Ce2MnN2Cl2 [I4/mmm, tetragonal], uniaxial strain ∥ [001]: +3% | PBEsol | cell parameter a: 3.719 angstrom | c-axis length: 16.60 angstrom | crystallographic density Dx: 6.281 g/cm3 | mean nearest-neighbour (NN) spacing: 2.369 angstrom | smallest first-neighbour distance of nitrogen: 1.859 angstrom | largest N–ligand distance in the first coordination shell: 1.859 angstrom
Ga5AlN4As2 [P3m1] | PBEsol | Voigt–Reuss–Hill shear modulus: 55.54 GPa | modulus of elasticity (Hill average): 143.6 GPa | elastic stiffness c11: 189.4 GPa | elastic stiffness c12: 61.88 GPa | elastic stiffness c13: 76.82 GPa | elastic stiffness c33: 236.2 GPa
CaCrMoO6 [P312, trigonal] | LDA | DOS within ~0.2 eV of EF: 0.556 states/eV per atom | spin polarization near EF: 100 % | largest atomic spin magnetic moment: 1.736 Bohr magnetons
Co4GeSi3 [R3], at 4 GPa | revPBE | theoretical energy band gap: 0.00 eV
In2GaAlO6 [Cm, monoclinic], +3% isotropic strain within the (001) plane | PBEsol | me*: 0.20 m0
SnSiO4 [P63, hexagonal] | r2SCANh | theoretical energy band gap: 4.45 eV
Al4PN3 [P-43m, cubic] | r2SCAN+SOC (remark: without LO-TO splitting) | top zone-centre optical mode: 603 cm-1
SiGe [I-4m2, tetragonal], uniaxial strain ∥ [110]: +1% | MACE-MPA-0 (machine-learned potential) (remark: without LO-TO splitting) | top zone-centre optical mode: 412 cm-1; vs expt.: Si0.5Ge0.5 (diamond-type random alloy, Fd-3m): highest zone-centre phonon = 490 cm⁻¹ (film, 300 K, Raman scattering)
anti-Ruddlesden–Popper Ca4As2O | r2SCAN+rVV10 | volume: 22.4 Å^3/atom
ZrTiO4 [P21/m, monoclinic], -1.5% isotropic strain within the (100) plane | SevenNet-l3i5 (machine-learned potential) | volume: 11.1 Å^3/atom
Ge3Si2C3 [P3m1] | PBEsol (remark: doubtful: it includes the strain energy of another functional's geometry) | formation energy: 0.43 eV atom⁻¹
MnAg [Pm-3m, cubic] | SevenNet-l3i5 (machine-learned potential) (remark: not the ground state) | formation energy: 0.27 eV atom⁻¹
rock-salt ZnO [Fm-3m, cubic] | PBE+D3 | volume: 10.0 Å^3/atom; vs expt.: ZnO (P63mc): volume = 11.90 Å³/atom (293 K, diffraction)
B2NP [P3m1, trigonal] | r2SCAN | me*: 0.41 m0
RbScF4 [P4/mbm, tetragonal], at the lattice parameters of RbAlF4 | PBE0 | theoretical smallest direct gap: 9.708 eV
Rb2Ni2O3F2 [C2/m, monoclinic] | r2SCAN | largest atomic spin magnetic moment: 1.810 Bohr magnetons
ThTi2O6 [C2/c], +1% uniaxial strain along [010], other dimensions held | r2SCAN+rVV10 | theoretical energy band gap: 3.67 eV
AlBN2 [P-6m2, hexagonal], pressurized to 1.5 GPa | HSE06 | theoretical smallest direct gap: 3.501 eV
LaSbRu2O6 [R32, rhombohedral] | PBE | theoretical energy band gap: 0.00 eV
Ni2AlAs [Pmn21], -0.8% biaxial strain in the (001) plane | PBE | theoretical energy band gap: 0.00 eV
VRuO4 [Cmmm, orthorhombic] | PBE | theoretical energy band gap: 0.00 eV
GeSi3 [R3m, rhombohedral] | SCAN | volume: 20.7 Å^3/atom
Ta3NbC4 [Pm-3m, cubic] | MACE-MPA-0 (machine-learned potential) (remark: without LO-TO splitting) | top zone-centre optical mode: 540 cm-1
InGaAsSb [Pmm2, orthorhombic], uniaxial strain ∥ [100]: -2.4% | LDA | volume: 27.7 Å^3/atom